Calculated properties

trigonal NbMo<sub>2</sub> [P-3m1, No. 164] | DFT-PBEsol | length of lattice vector a 4.468 angstrom | unit-cell edge length c 2.769 angstrom | mass density 9.881 g cm⁻³ | mean NN distance 2.735 angstrom
BaAlGeH [P3m1] | DFT-PBEsol | length of lattice vector a 4.328 angstrom | unit-cell edge length c 5.102 angstrom | mass density 4.773 g cm⁻³ | mean NN distance 2.148 angstrom [expt.: a = 4.344 Å (295 K, powder X-ray diffraction)]
orthorhombic SiGe [Pmma, No. 51] | DFT-r2SCAN | length of lattice vector a 3.922 angstrom | b-axis lattice constant 3.927 angstrom | unit-cell edge length c 5.541 angstrom | mass density 3.920 g cm⁻³ | mean NN distance 2.385 angstrom
YAg2In [Fm-3m] | DFT-PBEsol | length of lattice vector a 6.878 angstrom | mass density 8.564 g cm⁻³ | mean NN distance 2.978 angstrom [expt.: a = 6.914 Å (diffraction)]
vacancy-ordered double perovskite Cs2SnCl6 [Fm-3m] | DFT-r2SCAN | length of lattice vector a 10.46 angstrom | mass density 3.463 g cm⁻³ | mean NN distance 2.732 angstrom [expt.: a = 10.37 Å (K2PtCl6 type (J1_1))]
rhombohedral YScAl<sub>2</sub>N<sub>4</sub> [R-3m, No. 166] | DFT-PBEsol | length of lattice vector a 3.113 angstrom | unit-cell edge length c 30.04 angstrom | mass density 4.820 g cm⁻³ | mean NN distance 2.155 angstrom
tetragonal YRu<sub>2</sub>Si<sub>2</sub> [I4/mmm, No. 139] | DFT-PBEsol | length of lattice vector a 4.137 angstrom | unit-cell edge length c 9.502 angstrom | mass density 7.092 g cm⁻³ | mean NN distance 2.514 angstrom [expt.: a = 4.158, c = 9.546 Å (ThCr2Si2-type body-centered tetragonal, quoted experimental structure)]
cubic Ba<sub>2</sub>ZnWO<sub>6</sub> [Fm-3m, No. 225] | DFT-PBEsol | length of lattice vector a 8.089 angstrom | mass density 7.778 g cm⁻³ | mean NN distance 2.135 angstrom | shortest W nearest-neighbour distance 1.930 angstrom | distance from tungsten to the furthest atom in its first coordination sphere 1.930 angstrom [expt.: a = 8.116 Å]